Calculated properties

Al8 Ni7 Sr1 (R3m, #160); DFT (r2SCAN); volume 14.3 Å³/atom
SrNb2O6 (strontium metaniobate) (Amm2, #38); DFT (r2SCAN); volume 13.8 Å³/atom; vs experimental value: SrNb2O6 (P21/c): volume 13.18 Å³/atom (diffraction)
CsAg2I3 (P21); r2SCAN+rVV10; binding energy of a hydrogen-like donor 77.6 meV; orbital radius of a hydrogen-like donor 12.2 Å; static permittivity that screens a point charge 8.2
LiBiO3 (lithium bismuthate) (C2/m, #12), (001) slab; PET-MAD; adsorption energy of whole H2O by a learned potential, which relaxed the structures -0.59 eV
La1 O6 Sb1 Ti1 (P312, #149); hybrid DFT (HSE06); electronic permittivity 3.94; lowest optical vibration at Γ 112 cm⁻¹; highest vibration at Γ, with the longitudinal shift 733 cm⁻¹
Ce1 Hf6 N3 O9 (P1, #1); DFT (r2SCAN); formation energy -3.22 eV/atom
Cs1 Hf5 N6 (R-3m, #166); DFT (r2SCAN); formation energy -1.65 eV/atom
Al2WO6 (P-31m); DFT (r2SCAN); bulk modulus 270 GPa
Cu16 La7 O32 Ta1 (P2, #3); r2SCAN+U (remark: the magnetic order is undecided); net magnetic moment 0.18 μB/atom
AuIn5Se8 (P-42m); r2SCAN+rVV10; volume 28.0 Å³/atom
Rb4 Sn2 Te7 (C2, #5); r2SCAN+rVV10; density 4.38 g/cm³; energy above competing phases 46 meV/atom; cohesive energy 2.88 eV/atom
B8 Mn1 V1 (P21212, #18); DFT (r2SCAN); formation energy -0.30 eV/atom
ordered In0.5Ga0.5Te (Pbca, #61); DFT (r2SCAN); volume 34.6 Å³/atom
Hf6(CN2)C2N3 (P-3m1); DFT (r2SCAN); volume 11.9 Å³/atom
Ce1 Ir3 Sn2 (P6mm, #183); DFT (r2SCAN); volume 20.3 Å³/atom
1T-hafnium(IV) sulfide, element: S; r2SCAN+D4; energy of a vacancy of S in a face 4.35 eV
Fe1 O6 Sr2 Ti1 (P4/mmm, #123); r2SCAN+U (remark: the magnetic order is undecided); largest atomic moment 3.59 μB; magnetisation 0.40 T; size of the spin polarisation at Fermi level 100 %; lead of parallel spins over the best other order 0.0 meV per magnetic atom
LiAl7O2N6 (Pbam); DFT (r2SCAN); formation energy -1.96 eV/atom
Co9 I25 Ni5 Si13 Y26(0001) slab (R3, #146); RPBE; adsorption energy of CO by RPBE -1.49 eV
In2 Se7 Y4(11-1) slab (C2/m, #12); r2SCAN+rVV10; surface energy 0.71 J/m2
B2 Cu3 O6 (P-1, #2); r2SCAN+U+rVV10; volume 9.9 Å³/atom; vs experimental value: volume 10.25 Å³/atom (diffraction)
HgF2·H2O (Pnma, #62); an optimally tuned hybrid with spin-orbit coupling; theoretical band gap 5.50 eV
Na3VO4 (trisodium orthovanadate) (Pmn21, #31); DFT (r2SCAN); density 2.61 g/cm³; energy above competing phases -82 meV/atom; cohesive energy 4.75 eV/atom; vs experimental value: Na3VO4 (cubic): density 2.722 g/cm³
Cd1 Hg1 N8 Ti9 Zn2 (P2/m, #10); DFT (r2SCAN); volume 11.5 Å³/atom